rhombohedral LaTlSeTe [R3m] / TPSS / volume per atom 35.3 Å3/atom
cubic Rh4Ni3PtGe4 [P-43m], at 3 gigapascals / AM05 / density of electronic states g(E) within roughly 0.4 eV on either side of the Fermi level 0.466 states/eV per atom
Mg3Cd3S4Se2 [P3m1] / PBEsol / electron effective mass 0.17 mₑ
cubic CoIrAl [F-43m], all spins aligned parallel / r2SCAN / density of electronic states g(E) within roughly 0.4 eV on either side of the Fermi level 0.459 states/eV per atom / spin polarization near EF -37.82 % / highest spin magnetic moment among all atomic sites 2.104 Bohr magnetons
tetragonal Ba2RuPbS6 [P4/mmm] / r2SCAN / E_form -0.95 eV per atom
tetragonal Sr2Pt3LiSb4 [P-4m2] / HSE06 / calculated energy band gap 0.00 eV
cubic La3Cu3Sb4 [I-43d] / PET-OMAD-S (machine-learned potential) / volume per atom 23.3 Å3/atom
tetragonal Fe5Ge3 [I4/mcm] / SevenNet-l3i5 (machine-learned potential) / second-order elastic constant C11 188.4 GPa / second-order elastic constant C12 115.8 GPa / second-order elastic constant C13 46.86 GPa / second-order elastic constant C33 153.1 GPa / second-order elastic constant C44 33.83 GPa
trigonal PbSi5Ge6 [P3m1], at 0.5 gigapascals / HISS+SOC / density of electronic states g(E) within roughly 0.4 eV on either side of the Fermi level 0.105 states/eV per atom
Ruddlesden-Popper strontium orthotitanate [I4/mmm], strained +4.5% in shear between [110] and [001] / rigid-ion Morse (force field) / strain energy 4.279 meV atom⁻¹ / shear stress σs 2.221 GPa
tetragonal BeLi2F4 [I-42m] / PBEsol / E_form -3.02 eV per atom; vs measured: BeLi2F4 (hexagonal, R-3): formation enthalpy = -2272.7 kJ/mol (298 K)
tetragonal RhNi2Cu2Al5 [P4mm] / optB88-vdW / density of electronic states g(E) within roughly 0.2 eV on either side of the Fermi level 0.347 states/eV per atom
monoclinic Zr3Ni2Si3Ge [Cm] / r2SCAN+rVV10 / E_form -0.86 eV per atom
tetragonal Sb2CrO2S3 [I4/mmm], ferromagnetic order / PBEsol / E_form -0.70 eV per atom
tetragonal C24H20Si [P-421c], ε_biax = -1% in the (110) plane / HSE06+D3 / volume per atom 9.7 Å3/atom; vs measured: unstrained C24H20Si (P-421c): volume = 10.29 Å³/atom (293 K, diffraction)
orthorhombic LaOsAl4 [Pmma] / rMS-RPBEl (remark: doubtful: it includes the strain energy of another functional's geometry) / E_form -0.51 eV per atom
tetragonal CsRbOsO4 [I-4] / r2SCAN / Hill-averaged shear modulus GH 2.77 GPa / modulus of elasticity (Hill average) 7.85 GPa / second-order elastic constant C11 27.11 GPa / second-order elastic constant C12 12.83 GPa / second-order elastic constant C13 11.52 GPa
monoclinic Ag2HgSnS2Te2 [C2] / HSE06 / calculated minimum direct band gap 0.586 eV
rhombohedral K3RbCdP2 [R3m] / HSE06 / calculated energy band gap 1.44 eV
tetragonal V5WRu4 [P4/mmm] / PBEsol / E_form -0.22 eV per atom
L12 Fe3Ga [Pm-3m], -2.25% strain along [111], no Poisson relaxation / LDA (VWN) / net magnetization 1.65 μB/atom
stannite Cu2CdSiTe4 [I-42m] / HSE06 / length of lattice vector a 6.170 angstrom / lattice parameter c 11.92 angstrom / theoretical density 5.695 g/cc / mean nearest-neighbour distance 2.593 angstrom / shortest Cu–neighbor distance in the first coordination shell 2.599 angstrom / maximum distance from Cu to its first-shell neighbors 2.599 angstrom; vs measured: a = 6.101 Å (tetragonal), density = 5.86 g/cm³ (stannite, 300 K, X-ray)
C4Cl4S3 [P-1], +1.5% biaxial strain in the (001) plane / rVV10 / volume per atom 20.8 Å3/atom; vs measured: unstrained C4Cl4S3 (P-1): volume = 21.18 Å³/atom (180 K, diffraction)
tetragonal FeNi2Ga [P4/mmm] / PBEsol / density of electronic states g(E) within roughly 0.2 eV on either side of the Fermi level 0.912 states/eV per atom / average electron speed at the Fermi level 1.929 10⁵ m/s / spin polarization near EF -77.09 % / highest spin magnetic moment among all atomic sites 2.399 Bohr magnetons / magnetocrystalline anisotropy energy (MAE, easy axis positive) 0.083 meV atom⁻¹ / MCA energy density (+ easy axis, − easy plane) 1.175 MJ/m³
cubic PtSbS [P213] / r2SCAN / length of lattice vector a 6.245 angstrom / theoretical density 9.514 g/cc / mean nearest-neighbour distance 2.543 angstrom; vs measured: a = 6.174 Å (ullmannite-type cubic, 300 K, powder X-ray diffraction)
tetragonal YVSe4 [I41/a] / revTPSS / electron effective mass 1.35 mₑ
FeS [P63/mmc] / MS-PBEl / E_form -0.19 eV per atom; vs measured: FeS (α, P-62c): formation enthalpy = -100 kJ/mol (298 K)
tetragonal CaLaMn4Ge4 [P4/mmm] / TASK / net magnetization 1.50 μB/atom
hexagonal FeCoAs [P-62m] / LDA / net magnetization 0.71 μB/atom
orthorhombic Fe14AlSn [Cmmm], ε_biax = -1% in the (010) plane / PBEsol / density of electronic states g(E) within roughly 0.4 eV on either side of the Fermi level 0.963 states/eV per atom / spin polarization near EF 0.69 % / highest spin magnetic moment among all atomic sites 2.340 Bohr magnetons / strain energy 2.744 meV atom⁻¹ / average of the two in-plane principal stresses (tension taken as positive) -3.506 GPa
RhPdAs [P4/nmm] / HSE06 / calculated energy band gap 0.00 eV
orthorhombic BeMg2SeTe2 [Imm2] / HSE06 / volume per atom 27.1 Å3/atom